crystal & space group & system & experiment & method & remark & result \\
\hline
ordered Ba0.5Ca0.5HfO3 & P4/mmm, no. 123 & - & - & PBE & - & volume per atom 14.2 A^3/atom \\
Ba2ZrTiO6 & P4/mmm & +3% uniaxial strain along [001] & - & r2SCAN & - & energy relative to the unstrained structure 9.584 meV/atom; uniaxial stress σ (positive in tension) 7.097 GPa \\
Mg2Cd2CaZnO6 & Cm & - & - & HSE06@PBE & - & calculated Eg^dir 2.780 eV \\
GaAl2Sb3 & I-4m2, no. 119 & - & - & PBE+D3(BJ) & - & elastic stiffness coefficient c33 81.46 GPa; elastic stiffness coefficient c44 38.73 GPa \\
Sc4O3S3 & P2/m & at 8 GPa & - & SevenNet-0 (machine-learned potential) & doubtful: it relaxed to a cell whose proportions differ from the given one's by over 8% & volume per atom 14.2 A^3/atom \\
WS2 & - & sheet, +1% biaxial strain in its plane & - & PBE & - & energy relative to the unstrained structure 3.004 meV/atom; average in-plane stress σ2D (+ tensile, − compressive) 1.702 N/m \\
ordered Ga0.5Al0.5N & P3m1, no. 156 & -2.4% equibiaxial strain in (0001) & - & PBE & - & conduction-band effective mass 0.25 m₀ \\
TaNbS5 & Pm, no. 6 & - & - & PBEsol & doubtful: it includes the strain energy of another functional's geometry & enthalpy of formation -0.65 eV per atom \\
ordered HfSn0.5Si0.5O4 & P-1, no. 2 & - & - & r²SCAN+rVV10 & - & calculated energy gap 3.62 eV \\
orthorhombic dinickel germanide & - & - & - & PBEsol & - & DOS within ~0.4 eV of EF 0.467 states/eV per atom \\
LiTlSnSb2 & P-4m2 & - & - & PET-OMat-S (machine-learned potential) & - & volume per atom 36.4 A^3/atom \\
Cu2ZnSnO4 & P-3m1, no. 164 & - & - & MACE-MPA-0 (machine-learned potential) & - & volume per atom 13.7 A^3/atom \\
CuCaP & P-62m & - & - & PBEsol & - & lowest optical-branch frequency at the BZ center (negative for an imaginary mode) 100.6 cm⁻¹ \\
Be2InN2Cl & P-6m2, no. 187 & - & - & PBE & - & lowest optical-branch frequency at the BZ center (negative for an imaginary mode) -76.09 cm⁻¹ \\
Nb2CN & C2/m, no. 12 & -3% equibiaxial strain in (001) & - & PBE & - & lattice parameter a 9.669 angstrom; unit cell dimension b 4.302 angstrom; unit cell dimension c 6.477 angstrom; mass per unit volume 8.268 g/cc; average nearest-neighbor distance 2.152 angstrom; shortest center-to-vertex distance in the N coordination polyhedron 2.151 angstrom \\
InAlO3 & R32, no. 155 & +2% equibiaxial strain in (10-10) & - & PBEsol & - & volume per atom 10.8 A^3/atom \\
AuInCr4S8 & F-43m & - & - & LDA & - & DOS within ~0.4 eV of EF 0.208 states/eV per atom; spin polarization near the Fermi level 22.90 %; highest spin magnetic moment among all atomic sites 2.835 μ_B \\
w-indium nitride & - & - & volume 15.39 Å³/atom (diffraction) & LAK & - & volume per atom 16.2 A^3/atom \\
ordered K0.5Na0.5GaO2 & P1, no. 1 & - & - & WC & - & energy per atom referenced to the C2/m atomic arrangement 1.434 meV/atom \\
HfZr2Ta5Si4 & Cmm2, no. 35 & - & - & PBEsol & - & enthalpy of formation -0.67 eV per atom \\
Sr3CuFe2O6 & P4/mmm, no. 123 & +2.25% [100] uniaxial strain & - & PBEsol & - & magnetic moment per atom 0.57 Bohr magnetons per atom \\
SnReS3Se & P3m1, no. 156 & +1.2% [0001] uniaxial strain & - & PBE+D3(BJ) & - & average lateral strain -0.104 % \\
CsAuSe & Cmcm, no. 63 & - & a = 7.165, b = 8.625, c = 6.862 Å (diffraction, on the paper's own axes) & PBE & - & lattice parameter a 7.357 angstrom; unit cell dimension b 8.777 angstrom; unit cell dimension c 7.347 angstrom; mass per unit volume 5.724 g/cc; average nearest-neighbor distance 2.864 angstrom; shortest center-to-vertex distance in the Se coordination polyhedron 2.453 angstrom \\
Ta3WC4 & P-1 & C2/m order with 42% unlike pairs & - & SevenNet-l3i5 (machine-learned potential) & - & volume per atom 11.1 A^3/atom \\
LaRu2Ge2 & I4/mmm & - & - & WC & - & calculated energy gap 0.00 eV \\
ordered Ge0.5Si0.5O2 & Pmn21, no. 31 & - & - & PBEsol & - & enthalpy of formation -2.28 eV per atom \\
MoZrS4 & Cmmm & - & - & r2SCAN & - & volume per atom 21.0 A^3/atom \\
ordered Cd0.5Zn0.5Te & Pmm2, no. 25 & - & - & PBE0@PBE & - & calculated energy gap 2.21 eV \\
In5P4As & R3m & +1.5% biaxial strain in the (0001) plane & - & MACE-MPA-0 (machine-learned potential) & - & volume per atom 27.8 A^3/atom \\
YGaN2 & P3m1 & - & - & LDA & doubtful & mean clamped-ion dielectric constant 7.245; polarization-averaged long-wavelength refractive index 2.692 \\
ordered In0.5Ga0.25Al0.25As & Pmm2, no. 25 & - & - & PBE & - & lowest optical-branch frequency at the BZ center (negative for an imaginary mode) 52.94 cm⁻¹ \\
CoCuGeSi & Pmc21, no. 26 & +1.2% [010] uniaxial strain & - & AM05 & - & DOS within ~0.2 eV of EF 0.320 states/eV per atom; energy relative to the unstrained structure 0.708 meV/atom; uniaxial stress σ (positive in tension) 1.577 GPa \\